First-principles data

Calculations on KLiMg3O4 [Cm] with MACE-MPA-0+D3(BJ) (machine-learned potential) yield a bulk modulus of 72 GPa. Calculations on CSc$_{4}$ [Cmce, No. 64] with r2SCAN yield a volume of 20.7 Å³/atom. With SOGGA, we obtain for Cd$_{2}$In$_{3}$MnZn [C2/m, No. 12] (remark: doubtful) a density of states within about 0.2 eV of the Fermi level of 0.445 states/eV per atom. With LDA, we obtain for AlBN$_{4}$Y$_{2}$ [P-6m2, No. 187] a density of states within about 0.2 eV of the Fermi level of 0.530 states/eV per atom. With vdW-DF3-opt2, we obtain for AuPSr [P6$_{3}$/mmc, No. 194] a shear modulus (Hill average) of 41.09 GPa, a Young's modulus (Hill average) of 102.9 GPa, an elastic constant C11 of 158.7 GPa, an elastic constant C12 of 61.29 GPa, an elastic constant C13 of 32.00 GPa and an elastic constant C33 of 90.71 GPa. With LDA, we obtain for TiSn2S2Se4 [P3m1] (at 3 GPa) a theoretical band gap of 0.00 eV. Calculations on Ru3Ge4 [R-3m] with r2SCAN yield a density of 8.743 g/cm³, a mean distance to the nearest neighbour of 2.466 Å, a lattice constant a of 3.704 Å, a lattice constant c of 28.47 Å and a mean distance from the Ru site to its 8 nearest neighbours of 2.587 Å. With AM05, we obtain for OPbTi$_{3}$ [Cmcm, No. 63] a density of states within about 0.2 eV of the Fermi level of 0.805 states/eV per atom. With r²SCAN+D3(BJ), we obtain for selenium dioxide [P1, No. 1] a volume of 15.7 Å³/atom. Measurements on SeO2 (P42/mbc) find a volume of 14.65 Å³/atom (173 K, diffraction). Calculations on Ca$_{3}$MnNiO$_{6}$ [R-3c, No. 167] (-3.6% biaxial strain in the (11-20) plane, other dimensions held) with PBEsol+U (remark: not the ground state) yield a largest spin moment on one atom of 2.971 μB. Measurements on unstrained Ca3MnNiO6 (R-3c) find an ordered moment of 2.2 μB (for Mn, neutron powder diffraction). With MACE-MPA-0 (machine-learned potential), we obtain for Cd$_{2}$PtY$_{3}$ [P-3m1, No. 164] a formation energy of -0.62 eV/atom. Calculations on iron(II) sulfide [P-6m2, No. 187] (at 12 GPa) with PBEsol+DMFT (remark: not the ground state) yield a largest lasting moment of a d shell in the paramagnet of 1.115 μB, a largest instantaneous moment of a d shell of 2.010 μB and a mass enhancement of the quasiparticles of 2.359. Calculations on InAlO3 [R3c] (-1.5% biaxial strain in the (0001) plane) with PBEsol yield a lowest optical phonon at the zone centre (negative if imaginary) of 148.8 cm⁻¹, a mean electronic relative permittivity of 4.191, a long-wavelength refractive index (mean over directions) of 2.047 and a birefringence (extraordinary less ordinary index) of -0.058. Calculations on NiSi [C2/m] with N12 yield a theoretical band gap of 0.00 eV. Experimentally, NiSi (Pnma) has a band gap of 0 eV (a metal, no gap). With PET-OMAD-S (machine-learned potential), we obtain for Hf$_{3}$Sn$_{2}$Ta [P-3m1, No. 164] (remark: without LO-TO splitting) a highest zone-center phonon of 194 cm-1. With PET-OMat-S (machine-learned potential), we obtain for D022 Pt$_{3}$V a shear modulus (Hill average) of 96.64 GPa, a Young's modulus (Hill average) of 255.6 GPa, an elastic constant C11 of 317.3 GPa, an elastic constant C12 of 211.2 GPa, an elastic constant C13 of 195.2 GPa and an elastic constant C33 of 322.9 GPa.